AgFe (Cmmm) by MACE-MPA-0 (machine-learned potential) => formation enthalpy 0.45 eV/atom
CuSnS2 (P4mm) by MS2 (remark: doubtful: it includes the strain energy of another functional's geometry) => formation enthalpy -0.14 eV/atom
Bi3Hg (I4/mmm) by vdW-DF-cx => formation enthalpy 0.05 eV/atom
Cd3HgZnSe5 (Cm), Cm order with 67% unlike pairs by LDA (remark: doubtful: it includes the strain energy of another functional's geometry) => formation enthalpy -0.45 eV/atom
Pb2SSe (Amm2) by LDA (remark: doubtful: it includes the strain energy of another functional's geometry) => formation enthalpy -0.46 eV/atom
FeMgO3 (R-3) by r2SCAN (remark: doubtful: it includes the strain energy of another functional's geometry) => formation enthalpy -2.01 eV/atom
rhombohedral barium titanate by PBE => formation enthalpy -3.07 eV/atom [observed: BaTiO3 (P4mm): formation enthalpy = -1660 kJ/mol (298 K, Barin's thermochemical tables)]
Pb3STe2 (Cmmm) by r2SCAN+rVV10 (remark: doubtful: it includes the strain energy of another functional's geometry) => formation enthalpy -0.51 eV/atom